Simulation summary

## SnSrTeO$_{6}$ (space group P312), substitutional Nb impurity at the Sn site (Nb$_{\mathrm{Sn}}$), 1 in 6
r2SCAN0 results
calculated largest spacing between adjacent energy levels near the Fermi level: 3.542 eV
calculated HOMO-LUMO gap: 2.405 eV
net μ$_{spin}$ per cell: 1 μB
largest local magnetic moment (spin contribution): 0.550 μB

## hexagonal InGaO3 (space group P63/mmc), Ir substituting for Ga, 1 in 6
optB88-vdW results
remark: doubtful: the moment doesn't fit the electron count, so bands are partly filled on this k-mesh
calculated largest spacing between adjacent energy levels near the Fermi level: 0.246 eV
calculated HOMO-LUMO gap: 0.000 eV
experimental value: undoped InGaO3 (β-Ga2O3 type, C2/m): band gap 3.3 eV (approximate)

## SnBi$_{2}$PbO$_{6}$ (space group R-3), neutral Sn-on-Bi antisite (Sn$_{\mathrm{Bi}}$), 40-atom cell
HSE06 results
remark: doubtful: the cells may differ in a second way, such as a distortion that only some of them made, so their differences needn't come from the stated change
calculated largest spacing between adjacent energy levels near the Fermi level: 3.036 eV

## brownmillerite-type dicalcium aluminate, substitutional Se impurity at the O site (Se$_{\mathrm{O}}$) (site 3 of 3), 1 in 20
evGW0@r2SCAN results
calculated largest spacing between adjacent energy levels near the Fermi level: 5.935 eV
calculated HOMO-LUMO gap: 5.935 eV

## 15R-zinc sulphide, substitutional Br impurity at the S site (Br$_{\mathrm{S}}$) (site 1 of 5), 1 in 15
PBEsol results
calculated largest spacing between adjacent energy levels near the Fermi level: 1.882 eV
calculated HOMO-LUMO gap: 0.000 eV
experimental value: undoped ZnS (zincblende, F-43m): band gap 3.54 eV (300 K, direct)

## WTiK$_{2}$N$_{4}$ (space group I-4), neutral Ti-on-W antisite (Ti$_{\mathrm{W}}$), 40-atom cell
TM results
calculated largest spacing between adjacent energy levels near the Fermi level: 2.063 eV
calculated HOMO-LUMO gap: 0.000 eV

## chalcopyrite copper gallium sulfide, substitutional Au impurity at the Ga site (Au$_{\mathrm{Ga}}$), 25% Au
PBEsol+D3(BJ) results
calculated largest spacing between adjacent energy levels near the Fermi level: 0.508 eV
calculated HOMO-LUMO gap: 0.000 eV
experimental value: undoped CuGaS2 (I-42d): band gap 2.33 eV

## GaCdInF$_{6}$ (space group P312), neutral F interstitial (F$_{\mathrm{i}}$), 27-atom cell
DD-RSH-CAM results
remark: doubtful
calculated largest spacing between adjacent energy levels near the Fermi level: 3.874 eV

## MgCdZn2O4 (space group P-42m), neutral Cd-on-Zn antisite, 32-atom cell
LDA results
calculated largest spacing between adjacent energy levels near the Fermi level: 0.623 eV
calculated HOMO-LUMO gap: 0.623 eV

## ZnMg$_{5}$O$_{6}$ (space group P-4m2), substitutional P impurity at the O site (P$_{\mathrm{O}}$) (site 1 of 3), 1 in 12
HSE06 results
calculated largest spacing between adjacent energy levels near the Fermi level: 1.564 eV
calculated HOMO-LUMO gap: 1.564 eV
net μ$_{spin}$ per cell: 1 μB
largest local magnetic moment (spin contribution): 0.340 μB

## LiCsSeO$_{4}$ (space group F-43m)
HSE06 results
calculated largest spacing between adjacent energy levels near the Fermi level: 6.144 eV
calculated HOMO-LUMO gap: 6.144 eV

## wolframite-type NiMoO4 (space group P2/c), Rh substituting for Ni, 1 in 4
M06-SX results
remark: not the ground state
calculated largest spacing between adjacent energy levels near the Fermi level: 2.050 eV
calculated HOMO-LUMO gap: 0.000 eV
net μ$_{spin}$ per cell: 5 μB
largest local magnetic moment (spin contribution): 1.742 μB
experimental value: undoped NiMoO4 (P2/c): band gap 1.7 eV (polycrystal, 295 K, optical reflectance edge)

## LiMgCl2Br (space group P21/m), neutral Mg vacancy, 30-atom cell
HSE06 results
calculated largest spacing between adjacent energy levels near the Fermi level: 3.445 eV
calculated HOMO-LUMO gap: 2.216 eV

## ZnHgCd$_{2}$S$_{4}$ (space group P1), neutral Cd vacancy (V$_{\mathrm{Cd}}$) (site 2 of 2), 32-atom cell
HSE06 results
calculated largest spacing between adjacent energy levels near the Fermi level: 1.744 eV
calculated HOMO-LUMO gap: 0.000 eV

## orthorhombic magnesium germanium nitride, substitutional B impurity at the Ge site (B$_{\mathrm{Ge}}$), 1 in 8
BLYP results
calculated largest spacing between adjacent energy levels near the Fermi level: 2.824 eV
calculated HOMO-LUMO gap: 0.034 eV
experimental value: MgGeN2 (Pna21): band gap 4.28 eV (film, optical transmittance)

## NaAuI4O12 (space group P1), Zr substituting for I (site 2 of 4), 1 in 8
DD-RSH-CAM results
calculated largest spacing between adjacent energy levels near the Fermi level: 3.602 eV
calculated HOMO-LUMO gap: 3.602 eV
net μ$_{spin}$ per cell: 1 μB
largest local magnetic moment (spin contribution): 0.361 μB
experimental value: undoped NaAuI4O12 (P1): band gap 2.6 eV

## layered lithium niobite
HSEsol results
calculated largest spacing between adjacent energy levels near the Fermi level: 2.422 eV
calculated HOMO-LUMO gap: 2.422 eV

## w-boron nitride, substitutional Cr impurity at the B site (Cr$_{\mathrm{B}}$), 1 in 24
PBEsol results
calculated largest spacing between adjacent energy levels near the Fermi level: 1.718 eV
calculated HOMO-LUMO gap: 0.000 eV
experimental value: undoped BN (phase not stated): band gap 6.4 eV (300 K, indirect)

## monoclinic HfO2 (space group P21/c), Mg substituting for Hf, 1 in 8
DD-r2SCANH results
calculated largest spacing between adjacent energy levels near the Fermi level: 3.802 eV
calculated HOMO-LUMO gap: 2.385 eV
net μ$_{spin}$ per cell: 2 μB
largest local magnetic moment (spin contribution): 0.762 μB
experimental value: undoped HfO2 (monoclinic, P21/c): band gap 5.8 eV

## P$_{2}$WO$_{8}$, substitutional Si impurity at the P site (Si$_{\mathrm{P}}$) in a sheet, 1 in 6
HISS results
remark: doubtful: differences from other cells or methods may come from unequal k-meshes, smearings or other settings
calculated largest spacing between adjacent energy levels near the Fermi level: 3.192 eV
calculated HOMO-LUMO gap: 3.192 eV
largest local magnetic moment (spin contribution): 0.725 μB

## wolframite-type gallium tantalate
PBEsol0 results
calculated largest spacing between adjacent energy levels near the Fermi level: 5.859 eV
calculated HOMO-LUMO gap: 5.859 eV
experimental value: band gap 4.61 eV (powder, diffuse reflectance)

## MgZn3S4 (space group I-42m), Au substituting for Mg, 1 in 4
mBJ results
calculated largest spacing between adjacent energy levels near the Fermi level: 2.788 eV
calculated HOMO-LUMO gap: 0.000 eV
experimental value: Zn0.75Mg0.25S (alloy, P63mc): band gap 3.95 eV (film, 300 K, optical transmission)

## VB$_{2}$F$_{8}$ (space group C2/m)
HISS results
calculated largest spacing between adjacent energy levels near the Fermi level: 6.775 eV
calculated HOMO-LUMO gap: 6.775 eV
largest local magnetic moment (spin contribution): 2.478 μB

## Zr$_{2}$HfCa$_{3}$N$_{6}$ (space group C2/m)
HSE06 results
calculated largest spacing between adjacent energy levels near the Fermi level: 1.411 eV
calculated HOMO-LUMO gap: 1.411 eV